r2SCAN run on orthorhombic TiV₂C₂(011) surface in Immm finished: work function = 3.4 eV
r2SCAN run on orthorhombic Ba₃Nb₁₆O₂₃ in Cmmm, C interstitial (Cᵢ) finished: binding energy of one added C atom = 0.31 eV, volume that one added C atom takes up = 6.4 Å³, change of the cell's net moment with one C atom added = 0.00 μB
r2SCAN run on orthorhombic La₄PdCu₃ in Pmm2 finished: volume = 25 Å³ per atom
PBEsol run on hexagonal Ti₂TlC in P6₃/mmc finished: formation energy = -0.7 eV per atom
r2SCAN run on cubic Li₂In₃SbO₈ in P4₃32 finished: calculated band gap = 2.9 eV
RPBE run on orthorhombic Mn₂FeGe₃(001) surface in Cmmm, slab: large finished: adsorption energy of H by RPBE = -0.75 eV, adsorption energy of S by RPBE = -1.77 eV, adsorption energy of H less that of S by RPBE = 1.02 eV
r2SCAN run on monoclinic Y₂MoO₆(421̄) surface in C2/c (remark: with the H2O split) finished: adsorption energy of H2O on a metal or metalloid ion = -2.09 eV, adsorption energy of CO on a metal or metalloid ion less that of H2O = 1.58 eV
r2SCAN run on tetragonal ScFeGa₅(113) surface in P4/mmm finished: work function = 4.2 eV
r2SCAN+rVV10 run on Ge2TeSe in R-3m finished: bulk modulus = 59 GPa; vs experimental value: Ge2TeSe (alloy, R3m): bulk modulus 43 GPa (synchrotron powder XRD in a diamond anvil cell)
r2SCAN+rVV10 run on tetragonal In₃GaSb₄(211) surface in I4̄2m finished: surface energy = 0.7 J/m²
r2SCAN+rVV10 run on monoclinic PdRh₂Se₄ in C2/m, neutral Se vacancy (V_Se) finished: change of the net moment by a vacancy = 0.00 μB
HSE06 run on Li2MgGeTe4 in I-4 finished: calculated least direct gap = 2.15 eV, calculated band gap with spin-orbit coupling = 1.64 eV
r2SCAN run on hexagonal TbNi₂Al(0001) surface in P6₃/mmc, spin polarization neglected finished: surface energy = 1.4 J/m²
the RPA on the rivals' mixture (on r2SCAN's orbitals) run on hexagonal TaB₂ finished: energy above the rivals' mixture by the RPA = 54 meV per atom
HSE06 run on Ba4Mo3O10 in P21 finished: formation energy = -2.4 eV per atom
HSE06 run on GeSb4Se7 in P-3m1 finished: calculated least direct gap = 0.39 eV, calculated band gap with spin-orbit coupling = 0.27 eV
r2SCAN run on triclinic Y₂₄Al₇WO₄₈ in P1 finished: density = 5.17 g/cm³, energy above competing phases = 59 meV/atom, cohesive energy = 7.01 eV/atom
r2SCAN run on Pd2Sb in I4/mmm finished: shear modulus = 20 GPa, Young's modulus = 57 GPa
r2SCAN run on Cu2MgIn2S5 in Cm finished: electronic permittivity by r2SCAN = 7.29
B3LYP run on orthorhombic ZrSn₁₅O₃₂ in Fmmm finished: density = 6.65 g/cm³, energy above competing phases = 7 meV/atom
r2SCAN run on hexagonal CaZnSi(101̄2) surface in P6̄m2 finished: surface energy = 1.1 J/m²
r2SCAN+D4 run on monoclinic TiTeSe(001) surface in P2₁/m finished: surface energy = 0.1 J/m²
a hydrogen-like model (on r2SCAN+rVV10's band mass) run on monoclinic Ag₂CdGeTe₃Se in Cm, Ag self-interstitial (Agᵢ) (remark: a hydrogen-like estimate) finished: defect's donor level, below the conduction-band bottom = 0.01 eV, defect's deepest level, from the nearer band edge = 0.01 eV
r2SCANh run on tetragonal Cd₈Ge₇SiP₁₆ in I4̄, spin polarization neglected finished: calculated band gap = 1.9 eV
r2SCAN run on ScMn2Pt9 in P4/mmm, (111) surface finished: work function = 4.7 eV
r2SCAN run on Ta5Co in C2/m finished: elongation of the equilibrium shape = 1, flatness of the equilibrium shape = 1.024, mean surface energy of the equilibrium shape = 2.71 J/m², formation energy of a 5 nm particle = 0.326 eV per atom, sphericity of the equilibrium shape = 0.95
r2SCAN run on orthorhombic Y₃Ni₃Zn in Cmcm finished: bulk modulus = 90 GPa
r2SCAN run on rhombohedral Li₂Mg₂Cu(011̄5) surface in R3̄m finished: work function = 3.7 eV
r2SCAN run on monoclinic PdTlAs in C2/m finished: magnetic moment = 0.0 μB per atom
HSE06 run on monoclinic LaYO₂(O₂) in Cm finished: calculated least direct gap = 5.59 eV, calculated band gap with spin-orbit coupling = 5.51 eV
HSE06, as a correction to r2SCAN+rVV10 run on tetragonal Ga₂GeTe(110) surface in I4̄2d finished: ionisation energy by HSE06 = 4.88 eV, electron affinity by HSE06 at the most stable face = 3.61 eV
r2SCAN+rVV10 run on monoclinic FeNbTe₃ in P2₁/m finished: shear modulus = 21 GPa, Young's modulus = 50 GPa